Calculated properties

At the GGA-PBE level, ReK2F4Cl2 [P4/mmm, No. 123] (under 3 GPa pressure) shows a spin polarisation in the vicinity of the Fermi level of -9.50 % and a largest atomic spin magnetic moment of 2.247 μ_B.

At the rev-vdW-DF2 level, B4N3P [P-6m2] (remark: doubtful: the gap is so narrow that the bands may be inverted) shows a m_e* of 0.05 m0.

At the GGA-PBE level, Al4Sb3Bi [P-4m2] (remark: without LO-TO splitting) shows a highest optical phonon frequency at Γ of 322 cm-1.

At the DFT-LDA level, VTe [Cmcm] shows a magnetic moment per atom of 0.00 Bohr magnetons per atom.

At the GGA-PBE level, ordered In0.5Sc0.5N [P4/mmm, No. 123] shows a calculated lowest direct band-gap energy E_dir of 0.668 eV.

At the DFT-LDA level, Ga2PBi [R3m, No. 160] (uniaxial strain ε = -1% along [0001]) shows an average volume per atom of 24.7 A^3/atom.

At the HSEsol level, TiZr2Pb3O9 [Pm, No. 6] ((001)-plane biaxial strain: +1%) shows a calculated band gap of 3.74 eV.

At the DFT-LDA level, GeSi5 [P2/m] (at 2 GPa) shows a calculated lowest direct band-gap energy E_dir of 0.546 eV.

According to GGA-PBEsol, PbFeTi [P-62m, No. 189] (under 2 GPa pressure) has a density of states within about 0.2 eV of the Fermi energy of 0.894 states/eV per atom, a spin polarisation in the vicinity of the Fermi level of -43.44 % and a largest atomic spin magnetic moment of 1.988 μ_B.

At the GGA-PBEsol level, ordered Hf0.5Zr0.5Se2 [Pc, No. 7] shows a mass per unit volume of 7.205 g/cc, a mean nearest-neighbor separation of 2.647 Å, a cell length a of 6.264 Å, a unit-cell edge length b of 6.658 Å, a lattice constant c of 6.538 Å and a conventional-cell β of 98.12 °.

According to GGA-PBE, In4Co2Nd2Tm3 [Pbam, No. 55] has a cell length a of 7.994 Å, a unit-cell edge length b of 17.93 Å and a lattice constant c of 3.640 Å.

According to SCAN, manganese iodide [C2/m, No. 12] (uniaxial strain ε = -1.6% along [010]) has a magnetic moment per atom of 0.00 Bohr magnetons per atom.

According to GGA-PBEsol, tetragonal zirconium dioxide has a mass per unit volume of 6.145 g/cc, a mean nearest-neighbor separation of 2.077 Å, a cell length a of 3.587 Å, a lattice constant c of 5.176 Å and a shortest Zr–X distance (X any atom) of 2.077 Å. Measurements on it find a density of 6.1 g/cm³ (tetragonal, theoretical density) and a = 3.596, c = 5.177 Å (diffraction).

At the PW91 level, Pt5CoPdMn [Pmm2, No. 25] shows an E_form of -0.18 eV atom⁻¹.

According to GGA-PBE, LiAgSn [P63/mmc] (remark: doubtful) has a density of states within about 0.2 eV of the Fermi energy of 0.260 states/eV per atom.

According to PBE+D3(BJ), orthorhombic mercury(II) oxide has a harmonic average of the effective mass of holes over crystal directions of 1.264 m0.

According to r2SCAN meta-GGA, KBiTi2O6 [Fm-3m] (at 2 GPa) (remark: doubtful) has a harmonic average of the effective mass of holes over crystal directions of 1.404 m0.

According to r2SCAN+D3(BJ), demicheleite-(Br) (bismuth sulfobromide) [Pnma, No. 62] (uniaxial strain ε = +2.25% along [010]) has a m_e* of 0.42 m0.

According to GFN1-xTB (tight binding), zincblende indium phosphide [F-43m, No. 216] ((001)-plane biaxial strain: -3%) has an average volume per atom of 26.0 A^3/atom. Measurements on unstrained InP (F-43m) find a volume of 25.03 Å³/atom (diffraction).

At the GGA-PBE level, ZnMg2N2 [I4/mmm, No. 139] shows an E_form of -0.61 eV atom⁻¹.

At the MACE-MPA-0 (machine-learned potential) level, BeSiCO [Pm, No. 6] shows an energy relative to the I212121 ordering of 12.57 meV/atom.

According to GGA-PBEsol, B2AlP2Sb [P3m1, No. 156] has a calculated lowest direct band-gap energy E_dir of 0.828 eV.

According to GGA-PBEsol, ZrTaTi2Si4 [Cmmm] (-1% uniaxial strain along [100]) has an average volume per atom of 15.3 A^3/atom.

According to PBE+D3(BJ), BiSbSe2Te [C2/m, No. 12] (uniaxial strain ε = -3% along [001]) has an energy difference ΔE with respect to the unstrained lattice of 4.640 meV/atom and a uniaxial stress (tension positive) of -1.675 GPa.